{"compound": "LiRhGeO4", "space_group": "Imma, orthorhombic", "method": "HSE", "atomic volume [A^3/atom]": 10}
{"compound": "CsCl-type NiSi", "method": "r²SCAN, from the optical spectrum", "free-carrier plasma frequency ω_p [eV]": 5.88, "experiment": "NiSi (Pnma): plasma energy = 3.8 eV (Drude fit to optical constants)"}
{"compound": "PdSeO4", "space_group": "C2/c, monoclinic", "method": "HSE06, with r²SCAN's spin-orbit correction", "calculated photodiode band gap [eV]": 3.24}
{"compound": "CaNi2Al", "space_group": "Pmma", "system": "(001) surface, no spin", "method": "r²SCAN", "WF [eV]": 3.4}
{"compound": "Rb2Fe2TiMo6O24", "space_group": "P-1, triclinic", "method": "r²SCAN+U", "B_0 [GPa]": 29}
{"compound": "ZnSnBiSb", "space_group": "R3m, rhombohedral", "method": "r²SCAN+rVV10", "B_0 [GPa]": 45}
{"compound": "NiIrB", "space_group": "P21/m, monoclinic", "method": "r²SCAN", "B_0 [GPa]": 266}
{"compound": "Tl2HfTe3", "space_group": "P21/m, monoclinic", "method": "r²SCAN+rVV10", "B_0 [GPa]": 30}